{"compound": "InAl2N2P", "space_group": "P3m1", "system": "(11-20) surface, 3.5 Å film", "method": "DFT-PBEsol", "ionization energy [eV]": 5.8}
{"compound": "WMoS₄ (tungsten molybdenum sulfide)", "space_group": "Cm, no. 8", "system": "two-dimensional crystal, 2 layers", "method": "r2SCAN+rVV10", "remark": "doubtful", "ionization energy [eV]": 5.6}
{"compound": "tungsten diselenide", "system": "two-dimensional crystal", "method": "DFT-PBE", "ionization energy [eV]": 5.1}
{"compound": "GeAsSe", "system": "two-dimensional crystal", "method": "DFT-r2SCAN", "ionization energy [eV]": 5.9}
{"compound": "indium bismuthide(110) surface", "space_group": "F4̄3m, no. 216", "system": "4.8 Å film", "method": "DFT-PBE", "ionization energy [eV]": 4.4}
{"compound": "2H-tungsten disulfide", "space_group": "P6₃/mmc, no. 194", "system": "two-dimensional crystal, 3 layers", "method": "DFT (LDA)", "ionization energy [eV]": 5.4, "expt.": "WS2 (R3m): ionisation energy = 5.74 eV (film, 1 layer)"}
{"compound": "Li₄GeSiS₆(010) surface", "space_group": "Cm, no. 8", "system": "17.7 Å film", "method": "PBE+D3", "ionization energy [eV]": 6.0}
{"compound": "InGa2As3", "space_group": "Imm2", "system": "(010) surface, 6.2 Å film", "method": "WC", "ionization energy [eV]": 5.0}